Calculated properties

Task: estimate the PBEsol result for the rubidium lithium gallium fluoride Rb2LiGaF6 in Fm-3m.
Answer: G_VRH 19.59 GPa, isotropic Young's modulus in the Voigt–Reuss–Hill (VRH) scheme 51.70 GPa, c11 57.08 GPa, c12 43.04 GPa and c44 37.76 GPa

Task: estimate the TM result for C4H6Te2 in Fdd2 (remark: doubtful).
Answer: hole eff. mass (directional harmonic avg.) 2.909 m0

Task: estimate the r2SCAN result for the scandium copper oxide Sc2CuO4 in I4/mmm.
Answer: density of states within about 0.2 eV of the Fermi energy 0.088 states/eV per atom

Task: estimate the PET-OMAD-S (machine-learned potential) result for Ga3AsTe3 in R3m (remark: without LO-TO splitting).
Answer: maximum zone-center phonon frequency (no LO-TO splitting) 163 cm⁻¹

Q: What does r2SCAN give for CuAuSn in R-3m?
A: The cell volume per atom is 19.1 Å3/atom.

Q: What does optB88-vdW+SOC give for intermetallic MnPt3 in P4/mmm?
A: The calculated band gap is 0.00 eV.

Q: What does HSE06 give for the zirconium nickel silicide ZrNi2Si2 in I4/mmm (+2% biaxial strain in (100), no Poisson relaxation)?
A: The density of states within about 0.2 eV of the Fermi energy is 0.375 states/eV per atom, the E(ε) − E(0) is 13.96 meV atom⁻¹ and the mean in-plane stress (negative in compression) is 7.870 GPa.

Task: estimate the r²SCAN+rVV10 result for Hf4TaSe8Te2 in P3m1.
Answer: density of states within about 0.4 eV of the Fermi energy 0.266 states/eV per atom

Q: What does r2SCAN give for CoRuIrMgC in Pmmm?
A: The density of states within about 0.2 eV of the Fermi energy is 0.543 states/eV per atom, the G_VRH is 139.0 GPa, the isotropic Young's modulus in the Voigt–Reuss–Hill (VRH) scheme is 349.4 GPa, the Poisson's ratio (Voigt–Reuss–Hill average) is 0.257, the longitudinal wave velocity of the polycrystalline aggregate is 6.354 km/s and the polycrystalline transverse sound velocity is 3.635 km/s.

Q: What does r2SCAN give for tetragonal perovskite strontium hafnate?
A: The cell volume per atom is 13.6 Å3/atom.

Task: estimate the LDA result for CsCuF4 in P4/mmm.
Answer: ΔH_f -2.09 eV atom⁻¹

Q: What does rVV10 give for C6H8Cl2N2Pd in P2/c (ε_biax = +2% in the (010) plane)?
A: The cell volume per atom is 11.7 Å3/atom.
As measured, unstrained C6H8Cl2N2Pd (P2/c) has a volume of 11.60 Å³/atom (296 K, diffraction).

Q: What does CHGNet 0.3.0 (machine-learned potential) give for the nickel cobalt copper oxide Ni4CoCu3O8 in R-3m?
A: The cell volume per atom is 11.1 Å3/atom.

Task: estimate the SCAN+rVV10 result for Ta2Pt3 in Immm.
Answer: density of states within about 0.2 eV of the Fermi energy 0.504 states/eV per atom

Task: estimate the r2SCAN result for HgAg2SiS4 in Pmn2_1 (-4.5% biaxial strain in (001), no Poisson relaxation).
Answer: energy at which optical absorption first reaches 10 per micrometre 2.625 eV, power reflection coefficient at 589 nm 24.99 %, refractive index at 589 nm 2.987, extinction coefficient k at 589 nm 0.178, refractive index at 193 nm 2.256 and extinction coefficient k at 193 nm 1.662

Q: What does PET-OMAD-S+D3(BJ) (machine-learned potential) give for C7H6ClN3O4S2 in P1 (ε_biax = +1% in the (001) plane)?
A: The cell volume per atom is 11.2 Å3/atom.
Experiment gives unstrained C7H6ClN3O4S2 (P1) a volume of 11.34 Å³/atom (130 K, diffraction).